Simulation summary

formula, symmetry, case, experiment, method, remark, compression modulus [GPa]
trigonal strontium magnesium antimonide (SrMg2Sb2), P-3m1, -, -, GGA-PBEsol, -, 41
hexagonal La2O3, P-3m1, at 2 GPa, "La2O3 (A-type hexagonal, P-3m1) at ambient pressure: bulk modulus 113 GPa", GGA-PBEsol, -, 132
LiNbO3-type LiOsO3, R3c, -, -, GGA-PBEsol, -, 172
c-BN, -, (111) in-plane biaxial strain of -2%, "unstrained BN (cubic, F-43m): bulk modulus 369 GPa", GGA-PBEsol, -, 440
YAg, Pm-3m, -, "bulk modulus 70.1 GPa (single crystal, from measured single-crystal elastic constants)", PET-OMAD-S (machine-learned potential), -, 68
akimotoite (MgSiO3), R-3, at 6 GPa, "MgSiO3 (ilmenite, R-3) at ambient pressure: bulk modulus 212 GPa (Brillouin scattering)", GGA-PBEsol, -, 229
orthorhombic strontium chloride (SrCl2), Pnnm, -, "SrCl2 (fluorite, Fm-3m): bulk modulus 37.88 GPa (single crystal, 300 K, adiabatic, resonance)", PET-OMAD-S (machine-learned potential), -, 29
tetragonal Cs2SnBr2Cl4, I4/mmm, -, -, GGA-PBEsol, -, 11
cubic barium boride (BaB6), Pm-3m, -, -, GGA-PBE, -, 145
rhombohedral lead cadmium sulfide (Pb3CdS4), R-3m, -, -, PET-OMAD-S (machine-learned potential), -, 60
ScInN2, P-4m2, +0.5% biaxial strain in the (001) plane, -, GGA-PBEsol, -, 139
cubic aluminum nitride (AlN), F-43m, -, "AlN (wurtzite, P63mc): bulk modulus 208 GPa (powder, high-pressure XRD)", LDA, -, 211
rhombohedral LiAsH6, R-3, -, -, GGA-PBEsol, -, 22
cubic hafnium nickel germanide (HfNiGe), F-43m, -, -, vdW-DF-cx, -, 143
cubic Si3NbN4, Pm-3m, -, -, PET-OMat-S (machine-learned potential), -, 171
sphalerite (ZnS), -, at 3 GPa, "ZnS (cubic, F-43m) at ambient pressure: bulk modulus 77.1 GPa", GGA-PBEsol, -, 93
tetragonal rubidium silver chloride (RbAgCl2), P4/mmm, -, -, GGA-PBEsol, -, 28
VMo3N4, P-6m2, -, -, PET-OMAD-S (machine-learned potential), -, 331
Heusler ScPd2Sn, Fm-3m, -, -, LDA, -, 155
cubic antiperovskite K3OI, -, -, -, GGA-PBEsol, -, 21
tetragonal CaWO4, -, -, "bulk modulus 77.28 GPa (tetragonal, 295 K, Hill average of measured adiabatic single-crystal elastic constants)", PET-OMAD-S (machine-learned potential), -, 82
tetragonal RuCuAl4 intermetallic, I422, -, -, PET-OMAD-S (machine-learned potential), doubtful: the cell is unstable against strain in DFT, 98
trigonal Zr2NbCN2, P-3m1, -, -, SevenNet-0 (machine-learned potential), -, 278
wurtzite GaN, P6_3mc, (11-20) in-plane biaxial strain of +1.6%, unstrained GaN (P63mc): bulk modulus 210 GPa (isotropic average of measured elastic constants), GGA-PBEsol, -, 172
hexagonal yttrium zirconium boride (YZr3B8), P6/mmm, -, -, GGA-PBEsol, -, 230
KN3, R-3m, -, "KN3 (I4/mcm): bulk modulus 18.6 GPa (powder, X-ray equation of state)", GGA-PBEsol, -, 18
hexagonal niobium zirconium nitride (Nb3ZrN4), P-6m2, -, -, r²SCAN, -, 311
WIrGe2, Fm-3m, -, -, PET-MAD-S 1.6 (machine-learned potential), -, 221
delta-HAlO2, Pmn2_1, (001) in-plane biaxial strain of -1.5%, "unstrained HAlO2 (Pmn21): bulk modulus 162.9 GPa (single crystal, Brillouin scattering)", GGA-PBEsol, -, 200
tetragonal RuIrCuAl intermetallic, P4mm, -, -, r²SCAN, -, 234
TiMo2, I4/mmm, -, -, r²SCAN, -, 203
fluorite CdF2, Fm-3m, at the lattice parameters of HgF2, "unstrained CdF2 (fluorite, Fm-3m): bulk modulus 100.53 GPa (295 K, isothermal, ultrasonic pulse)", r2SCAN+rVV10, -, 75